{"formula": "PbIrAs2", "sg": "R3m", "case": "at 4 GPa", "xc": "PET-OMat-S (machine-learned potential)", "remark": "doubtful: it relaxed to a cell whose proportions differ from the given one's by over 8%", "volume [Å³/atom]": 25}
{"formula": "SrLi₄CTe", "sg": "R3m", "xc": "AM05", "volume [Å³/atom]": 18}
{"formula": "SeSi₃O₈", "sg": "C2", "xc": "PBE", "volume [Å³/atom]": 15}
{"formula": "aluminum nitride (AlN)", "sg": "P6₃/mmc", "xc": "vdW-DF2", "volume [Å³/atom]": 16, "measured": "AlN (P63mc): volume = 10.43 Å³/atom (diffraction)"}
{"formula": "BaSrTi2O6", "sg": "P4mm", "xc": "PET-OMat-S (machine-learned potential)", "volume [Å³/atom]": 13}
{"formula": "A15 Ti₃Ir", "case": "ε_biax = -1% in the (111) plane", "xc": "MACE-MPA-0 (machine-learned potential)", "volume [Å³/atom]": 15, "measured": "unstrained Ti3Ir (Pm-3n): volume = 15.64 Å³/atom (diffraction)"}
{"formula": "Nb₂SeS", "sg": "P6̄m2", "xc": "PBE", "volume [Å³/atom]": 17}
{"formula": "CdMg₃O₄", "sg": "P3m1", "xc": "PBE", "volume [Å³/atom]": 13}
{"formula": "Nd2CuO4", "sg": "I4/mmm", "xc": "CHGNet 0.3.0 (machine-learned potential)", "volume [Å³/atom]": 13, "measured": "volume = 13.53 Å³/atom (diffraction)"}
{"formula": "face-centered cubic platinum", "xc": "PBEsol", "volume [Å³/atom]": 15, "measured": "volume = 15.08 Å³/atom (diffraction)"}
{"formula": "lithium gallate (LiGaO₂)", "sg": "P6₃/mmc", "xc": "PBE", "volume [Å³/atom]": 11, "measured": "LiGaO2 (Pna21): volume = 10.75 Å³/atom (diffraction)"}
{"formula": "MgAuBi", "sg": "P4/nmm", "xc": "PET-OMat-S (machine-learned potential)", "volume [Å³/atom]": 25}
{"formula": "nickel selenide (NiSe)", "sg": "Fm3̄m", "case": "ε_biax = +0.5% in the (001) plane", "xc": "PBEsol", "volume [Å³/atom]": 15, "measured": "unstrained NiSe (P63/mmc): volume = 15.51 Å³/atom (diffraction)"}
{"formula": "ZnTiWO₆", "sg": "Cm", "case": "+2% [100] uniaxial strain", "xc": "LDA", "volume [Å³/atom]": 11}
{"formula": "In₂AlAsSb₂", "sg": "F222", "case": "ε_biax = +3% in the (001) plane", "xc": "PBEsol", "volume [Å³/atom]": 25}
{"formula": "diphosphorus triselenide (P₂Se₃)", "sg": "P2₁/c", "xc": "PBE+D3(BJ)", "volume [Å³/atom]": 23}
{"formula": "Sc₂Pb", "sg": "P6₃/mmc", "xc": "PET-MAD-S 1.6 (machine-learned potential)", "volume [Å³/atom]": 23}
{"formula": "Sb₅AlAs₆", "sg": "P4̄m2", "case": "external pressure of 6 GPa", "xc": "r²SCAN", "volume [Å³/atom]": 26}
{"formula": "VMoN₂", "sg": "P3̄m1", "xc": "r²SCAN", "volume [Å³/atom]": 9}
{"formula": "rock-salt LuBi", "sg": "Fm-3m", "case": "-0.8% uniaxial strain along [111]", "xc": "PBEsol+D3(BJ)", "volume [Å³/atom]": 27}
{"formula": "alpha-manganese selenide", "sg": "Fm3̄m", "xc": "PET-OMat-S (machine-learned potential)", "remark": "not the ground state", "volume [Å³/atom]": 20, "measured": "volume = 20.66 Å³/atom (diffraction)"}
{"formula": "TlYTe₂", "sg": "I4/mcm", "xc": "rSCAN", "volume [Å³/atom]": 36}
{"formula": "alpha-lead tin fluoride", "xc": "rev-vdW-DF2", "volume [Å³/atom]": 16}
{"formula": "Ga4PAsSb2", "sg": "Pm", "case": "-1.2% uniaxial strain along [100]", "xc": "PBEsol", "volume [Å³/atom]": 25}
{"formula": "CsLuSeTe", "sg": "Pmm2", "xc": "PET-OMat-S (machine-learned potential)", "volume [Å³/atom]": 47}
{"formula": "Al2AgCu", "sg": "P-6m2", "xc": "LDA", "volume [Å³/atom]": 14}
{"formula": "W₂IrPt", "sg": "Pmm2", "case": "+1% [010] uniaxial strain", "xc": "PBEsol", "volume [Å³/atom]": 15}
{"formula": "MgCdAsCl", "sg": "P3m1", "xc": "PET-OMat-S (machine-learned potential)", "volume [Å³/atom]": 29}
{"formula": "Mg₃Zn₃Al₄N₈", "sg": "C2", "case": "-1.5% [010] uniaxial strain", "xc": "MACE-MPA-0 (machine-learned potential)", "volume [Å³/atom]": 11}
{"formula": "WTi3Si2Ge2", "sg": "Pm", "case": "-3.6% biaxial strain in the (001) plane", "xc": "r²SCAN", "volume [Å³/atom]": 15}
{"formula": "silica (SiO₂)", "sg": "P6₂22", "case": "ε_biax = -1.5% in the (101̄0) plane", "xc": "BKS (force field)", "volume [Å³/atom]": 14, "measured": "unstrained SiO2 (P6222): volume = 13.23 Å³/atom (diffraction)"}
{"formula": "CoAl₃", "sg": "R3̄m", "xc": "PET-OMat-S (machine-learned potential)", "volume [Å³/atom]": 14}